| Compound | Space group | Case | Theory | Remark | Result | experiment |
|---|---|---|---|---|---|---|
| CdAlBiTe | R3m, No. 160 | - | r2SCAN's bands fitted to HSE06's (with spin-orbit coupling) | - | input bandgap (HSE06+SOC) 0.08 eV | - |
| Zn2NiTa2O8 | C2/c, No. 15 | temperature: 300, mass of: Zn, mass: 24.3 | Boltzmann equation in r2SCAN+U, with Zn's mass set to 24.3 | without scattering by spins | lattice thermal conductivity along the b axis at room temperature (BTE, r2SCAN+U) with the atomic mass of one element modified 4.58 W/mK; r²SCAN+U Boltzmann transport lattice thermal conductivity κ_lat along c at room temperature with one element assigned a different mass 6.55 W/mK | - |
| PbZr2O6 | P-31m | - | HSE06 hybrid DFT | - | calculated energy gap 2.78 eV | - |
| HoPtAs | P63/mmc | - | r2SCAN meta-GGA | - | volumetric mass density 12.17 g/cc; energy relative to competing phases -1 meV/atom; DOS at the Fermi level 0.21 per eV per atom | - |
| C-type GaP3O9 | Cc | - | r2SCAN meta-GGA | - | bulk modulus B0 66 GPa | - |
| delafossite CuFeO2 | R-3m, No. 166 | - | r2SCAN+U | - | maximum local magnetic moment 4.00 μ_B; Js 0.00 T; lowest energy among non-FM spin configurations, referenced to FM -10 meV per magnetic atom | ordered moment = 4.4 μB (for Fe, by neutron diffraction), saturation moment per atom = 1.25 μB (delafossite, rhombohedral, powder, in a saturating field, 8 K, pulsed-field magnetization) |
| ZrMo7(1 0 2) surface | P4/mmm, No. 123 | - | r2SCAN meta-GGA | - | surface formation energy 2.95 J m-2 | - |
| Y5AsSe4 | Immm, No. 71 | - | r2SCAN+rVV10 | - | V/N 23.8 A^3/atom | - |
| Sc6MgIr5 | Immm | - | r2SCAN meta-GGA | - | net magnetization 0.00 μB per atom | - |
| Ag3SbSe4(1 0 0) surface | Pmn2_1, No. 31 | - | r2SCAN+rVV10 | - | surface formation energy 0.38 J m-2 | - |
| LuPtSn(30-32) surface | P-62m, No. 189 | - | r2SCAN meta-GGA | - | surface formation energy 1.21 J m-2 | - |
| Y2CS | P6_3/mmc, No. 194 | - | r2SCAN meta-GGA | - | volumetric mass density 4.79 g/cc; E_coh 6.22 eV atom⁻¹ | - |
| Sc2Mn3Al | C2 | - | r2SCAN meta-GGA | - | net magnetization 0.00 μB per atom | - |
| La6Ir3Sn | I4/mcm, No. 140 | - | r2SCAN meta-GGA | - | calculated energy gap 0.00 eV | - |
| Hf4BN3(1 0 1) surface | C2/m, No. 12 | - | r2SCAN meta-GGA | - | surface formation energy 1.69 J m-2 | - |
| Rb2HfO3 | Pnma, No. 62 | temperature: 300 | Boltzmann equation in the hybrid HSE06 | - | average lattice thermal conductivity at room temperature from the Boltzmann transport equation (HSE06) 1.12 W/mK; HSE06 Boltzmann-transport lattice thermal conductivity κl along the poorest-conducting direction at room temperature 0.64 W/mK; κL anisotropy (max/min) at room temperature from the HSE06 phonon BTE 3.00; mean ratio of phonon linewidth to phonon frequency at room temperature from the Boltzmann equation with HSE06 force constants 7.31 %; proportion of lattice thermal conductivity due to interband phonon tunnelling at room temperature (Boltzmann transport, HSE06) 22.23 % | - |